Computed values

| crystal | symmetry | system | method | remark | result | experimental value |
|---|---|---|---|---|---|---|
| Cr2MnO4 | No. 216 | - | DFT-PBE | - | largest local spin magnetic moment μ_spin 4.447 Bohr magnetons | - |
| SnGe | P3m1 | - | LDA+SOC | - | density of states within about 0.4 eV of the Fermi energy 0.149 states/eV per atom | - |
| AgKO2 | No. 14 | (010)-oriented surface, 7.4 Å thick film | DFT-PBEsol | - | conduction band minimum below the vacuum level 3.76 eV | - |
| Ge5Si3 | No. 156 | neutral antisite Ge on the Si sublattice (site 2 of 3), 32-atom supercell, Ge-rich conditions | MACE-MPA-0 (machine-learned potential) | - | E_f 0.06 eV | - |
| Al2FeMn | No. 123 | - | DFT-PBEsol | - | mean atomic volume 12.1 Å³/atom | - |
| CoFeB2 | No. 119 | (100)-oriented surface, 5.8 Å thick film | DFT-PBEsol | - | surface energy γ 3.58 J m-2 | - |
| nisbite (NiSb2) | - | (010)-oriented surface, 15.7 Å thick film | r²SCAN+rVV10 | - | surface energy γ 1.07 J m-2 | - |
| demicheleite-(Cl) (BiSCl) | No. 62 | neutral S self-interstitial, cell size N_atoms = 24 | PBE+D3(BJ) | - | maximum host-atom displacement 0.682 Å | - |
| wurtzite AlAs | - | (11-20)-oriented surface, 4.0 Å thick film | DFT-PBE | doubtful: it includes the strain energy of another functional's geometry | surface energy γ 0.55 J m-2 | - |
| TiZrBa2O6 | No. 225 | - | DFT-HSE06 | - | calculated bandgap energy 3.82 eV | TiZrBa2O6 (alloy, Pm-3m): band gap = 3.3 eV (diffuse reflectance) |
| PdFeSi2 | No. 4 | (001)-oriented surface, 14.0 Å thick film | DFT-PBE | doubtful | surface energy γ 1.55 J m-2 | - |
| AlGaPAs | No. 25 | neutral antisite As on the Al sublattice (site 3 of 3), 24-atom supercell, referenced to the pure elements | DFT-r2SCAN | - | E_f 3.00 eV | - |
| B2 KCl | - | (110)-oriented surface, 16.3 Å thick film | HSE06@PBE | - | calculated bandgap energy 5.49 eV | bulk KCl (NaCl type, Fm-3m): band gap = 8.5 eV |
| GeSi5 | Imm2 | (010) surface, 11.6 Å film, hydrogen-capped | WC | - | valence band maximum below the vacuum level 4.53 eV | - |
| GaB2As3 | No. 36 | (110)-oriented surface, 5.4 Å thick film | DFT-PBEsol | - | mean NN distance 2.095 Å; height difference between the highest and lowest nuclei in the film 3.687 Å; minimum distance between any two atoms 2.000 Å | - |
| NiPtGeSi | No. 26 | (010)-oriented surface, 17.9 Å thick film | DFT-r2SCAN | - | electronic DOS g(EF) 0.437 states/eV per atom | - |